{"formula": "SrNaInHg", "sg": "P4/mmm", "case": "2 + 2 superlattice", "xc": "PET-OMat-S (machine-learned potential)", "mean atomic volume [A^3/atom]": 30}
{"formula": "MoSeTe", "case": "sheet, two layers, turned 180°, Te over Mo", "xc": "hybrid DFT (HSE06)", "theoretical electronic band gap [eV]": 1.2}
{"formula": "trigonal B2CdLi", "sg": "P-3m1", "case": "2 + 2 superlattice", "xc": "DFT (PBE)", "theoretical electronic band gap [eV]": 0.0}
{"formula": "HfTiN2", "sg": "P-6m2", "xc": "RPBE", "remark": "doubtful: it includes the strain energy of another functional's geometry", "E_form [eV per atom]": -1.4}
{"formula": "monoclinic Ge2SSe2Sn2Te", "sg": "Pm", "case": "1 + 1 superlattice", "xc": "GW (G₀W₀@PBE)", "theoretical electronic band gap [eV]": 0.8}
{"formula": "trigonal AlAsGaP", "sg": "P3m1", "case": "3 + 3 superlattice", "xc": "HSE06@PBE", "theoretical electronic band gap [eV]": 1.9}
{"formula": "CrFeCN", "sg": "P3m1", "case": "1 + 1 superlattice", "xc": "DFT (LDA)", "remark": "doubtful: it includes the strain energy of another functional's geometry", "E_form [eV per atom]": -0.1}
{"formula": "ordered AlSe0.5S0.5", "case": "sheet, two layers, parallel, Se over a hollow", "xc": "PBE+D3(BJ)", "bilayer E_bind per unit area [J m⁻²]": 0.273}
{"formula": "hexagonal tungsten disulfide (WS2)", "sg": "P6_3/mmc", "xc": "PBE+D3(BJ)", "lattice parameter a [Å]": 3.154, "unit cell dimension c [Å]": 12.14, "density [g/cc]": 7.873, "mean distance to the closest neighbouring atom [Å]": 2.407, "average nearest-neighbor distance around S (CN = 3) [Å]": 2.407, "experiment": "a = 3.155, c = 12.35 Å (hexagonal), density 7.7325 g/cm³ (molybdenite, 299 K, X-ray diffraction)"}
{"formula": "orthorhombic LiSbSe2", "sg": "Pmmn", "xc": "MACE-MPA-0 (machine-learned potential)", "shear modulus (VRH average) [GPa]": 18.30, "aggregate Young's modulus Y (VRH) [GPa]": 45.84, "Poisson's ratio (Voigt–Reuss–Hill average)": 0.252, "longitudinal acoustic velocity (polycrystalline average) [km s⁻¹]": 3.324, "polycrystalline shear wave velocity [km s⁻¹]": 1.913, "Debye characteristic temperature from elastic data [K]": 219.9}
{"formula": "tetragonal CNZr2", "sg": "P4/nmm", "xc": "DFT (PBEsol)", "lattice parameter a [Å]": 3.258, "unit cell dimension c [Å]": 9.246, "density [g/cc]": 7.054, "mean distance to the closest neighbouring atom [Å]": 2.275, "average nearest-neighbor distance around Zr (CN = 6) [Å]": 2.307}
{"formula": "paraelectric hexagonal yttrium manganite", "sg": "P6_3/mmc", "xc": "DFT (r2SCAN)", "maximum local spin moment [Bohr magnetons]": 3.711, "experiment": "YMnO3 (hexagonal YMnO3 type, P63cm): ordered moment 3.5 μB (for Mn, neutron diffraction)"}
{"formula": "tetragonal AgCl2Na", "sg": "P4/mmm", "case": "1 + 1 superlattice", "xc": "DFT (r2SCAN)", "remark": "doubtful: it includes the strain energy of another functional's geometry", "E_form [eV per atom]": -1.4}
{"formula": "orthorhombic MoNbW", "sg": "Fmm2", "xc": "SevenNet-l3i5 (machine-learned potential)", "E_form [eV per atom]": -0.1}
{"formula": "Ga2SbAs", "sg": "P-4m2", "case": "3 + 3 superlattice", "xc": "PET-MAD-S 1.6 (machine-learned potential)", "mean atomic volume [A^3/atom]": 26}
{"formula": "orthorhombic AuRbTe", "sg": "Pmma", "xc": "DFT (PBEsol)", "lattice parameter a [Å]": 5.745, "lattice constant b [Å]": 5.138, "unit cell dimension c [Å]": 7.215, "density [g/cc]": 6.394, "mean distance to the closest neighbouring atom [Å]": 2.947, "average nearest-neighbor distance around Rb (CN = 12) [Å]": 3.837, "experiment": "a = 5.936, b = 5.078, c = 7.205 Å (diffraction, on the paper's own axes)"}
{"formula": "monoclinic Ag2CoSn", "sg": "Pm", "xc": "DFT (PBEsol)", "density [g/cc]": 9.964, "mean distance to the closest neighbouring atom [Å]": 2.644, "lattice parameter a [Å]": 4.918, "lattice constant b [Å]": 4.570, "unit cell dimension c [Å]": 5.834, "cell angle beta (conventional cell) [degrees]": 90.42}
{"formula": "calcium chloride (CaCl2)", "case": "sheet, two layers, turned 180°, Cl over Cl", "xc": "PBE+D3(BJ)", "lattice parameter a [Å]": 4.066, "mean distance to the closest neighbouring atom [Å]": 2.742, "geometric thickness (center to center of the outermost atoms) [Å]": 9.337, "center-to-center interlayer distance [Å]": 6.498}
{"formula": "rhombohedral C2CdO6Zn", "sg": "R32", "case": "2 + 2 superlattice", "xc": "PW91", "average electron effective mass [m_e]": 0.75}
{"formula": "orthorhombic ordered Zr0.5Ti0.5Si", "sg": "Pmn2_1", "xc": "DFT (PBEsol)", "mean atomic volume [A^3/atom]": 16}
{"formula": "orthorhombic AlGaN6Sc4", "sg": "Pmmn", "case": "2 + 2 superlattice", "xc": "DFT (PBE)", "average nearest-neighbor distance around Al (CN = 6) [Å]": 2.160}
{"formula": "orthorhombic Al2As2BiIn2Sb", "sg": "Pmm2", "case": "2 + 2 superlattice", "xc": "BLYP+D3(BJ)", "mean atomic volume [A^3/atom]": 29}
{"formula": "cubic strontium titanate", "xc": "DFT (r2SCAN)", "theoretical electronic band gap [eV]": 2.3, "experiment": "band gap 3.2 eV (bulk)"}
{"formula": "rhombohedral CoMnO6Ru2", "sg": "R3", "case": "1 + 1 superlattice", "xc": "DFT (PBE)", "remark": "not the ground state; doubtful", "E_form [eV per atom]": -1.0}